Simulation summary

[PET-OMAD-S (machine-learned potential)] GaAl3SbAs3 (R3m), -3.6% uniaxial strain along [1-100], other dimensions held (remark: without LO-TO splitting): maximum zone-center phonon frequency (no LO-TO splitting) = 371 1/cm
[HSE03] ordered Mg0.5Zn0.5Sc (Fm-3m): lowest zone-centre optic mode frequency (negative when imaginary) = 132.0 1/cm
[HSEsol] PdV (Pm-3m): calculated band gap = 0.00 eV
[GGA-PBEsol] α-cristobalite GeO2, -1.5% biaxial strain in the (100) plane, other dimensions held: lowest zone-centre optic mode frequency (negative when imaginary) = 71.36 1/cm, direction-averaged optical dielectric constant = 3.041, direction-averaged n(0) = 1.744; vs expt.: unstrained GeO2 (P42/mnm): electronic permittivity 4.4 (along c); unstrained GeO2 (amorphous): refractive index 1.607 (at 589 nm)
[r2SCAN+rVV10] ordered MoGe0.5Si1.5 (Amm2): density of electronic states g(E) within roughly 0.2 eV on either side of the Fermi level = 0.074 states/eV per atom
[GGA-PBEsol] PdNiGe (P4/nmm), +1.5% biaxial strain in the (110) plane (remark: without LO-TO splitting): maximum zone-center phonon frequency (no LO-TO splitting) = 301 1/cm
[PBEsol+DMFT] Ir3Ni2 (C2/m): calculated band gap = 0.00 eV
[r²SCAN] V2Se3 (R-3c) (remark: not the ground state; doubtful; without LO-TO splitting): maximum zone-center phonon frequency (no LO-TO splitting) = 306 1/cm